Crystal  Space group  System  Method  Result  lab value
AgF (silver monofluoride)  Pmmn  -  DFT-HSE06  calculated minimum direct band gap 2.30 eV; bandgap calculated with spin–orbit coupling (SOC) 0.98 eV; calculated direct gap Eg,dir with spin-orbit coupling included 2.21 eV  AgF (Fm-3m): smallest direct gap = 4.63 eV (single crystal, direct transition at zone centre); AgF (rocksalt, Fm-3m): band gap = 2.8 eV (indirect)
La2YCu2  P4/mbm  -  DFT-r2SCAN  imaginary part of the interband dielectric function at 3 eV 7.9; imaginary part of the interband dielectric function at 5 eV 5.4  -
C14H12Ag2N2O4  C2/c  -  r²SCAN+rVV10  conduction-band effective mass 4.30 m₀  -
RbCeMnSe3  Cmcm  -  r²SCAN+rVV10  m*_DOS (electrons) 8.9 m₀; 300 K effective density of conduction-band states NC 6.7e+20 per cm³; CB1–CB2 separation within the CBM spin channel 0.00 eV; hole density-of-states effective mass 27 m₀; 300 K effective density of valence-band states NV 3.6e+21 per cm³; ΔE to next VB (same spin) 0.00 eV  -
Ni3Pt4Si  I4/mmm  -  DFT-r2SCAN  CIELAB lightness L* 82; CIELAB a* (+ red, − green) 3; b* coordinate in CIELAB colour space 0.00; CIELAB chroma C* 3  -
Tl2Al2Sb2O7  P-3m1  -  DFT-r2SCAN  bulk elastic modulus 51 GPa  -
AgCrSe2 (silver chromium diselenide)  R3m  -  DFT-r2SCAN  Curie temp. 73 K; mean-field transition temperature TMF 191 K; Curie–Weiss temperature 191 K; bandwidth of the spin-wave dispersion 57 meV  Curie-Weiss temperature = 75 K (from the magnetic susceptibility, on a single crystal)
Ti2Co2PdAl5  P4/mbm  -  DFT-r2SCAN  mean Bader charge on titanium atoms 1.32 e; mean Bader charge on cobalt atoms -3.31 e; mean Bader charge on palladium atoms -1.66 e; mean Bader charge on aluminum atoms 1.13 e  -
β-europium(II) orthosilicate  -  151Eu Mössbauer spectrum  DFT-r2SCAN  average Mössbauer isomer shift (IS) referenced to EuF3 -13.3 mm/s  -
Sc12Ni5Al  Immm  -  DFT-r2SCAN  imaginary part of the interband dielectric function at 3 eV 12; imaginary part of the interband dielectric function at 5 eV 5.6  -
Mg3SbN  Pm-3m  -  DFT-r2SCAN  single-crystal elastic constant C11 158 GPa; single-crystal elastic constant C12 50.1 GPa; single-crystal elastic constant C44 80.0 GPa  -
ZrIrGe  P-62m  -  DFT-r2SCAN  bulk elastic modulus 208 GPa  -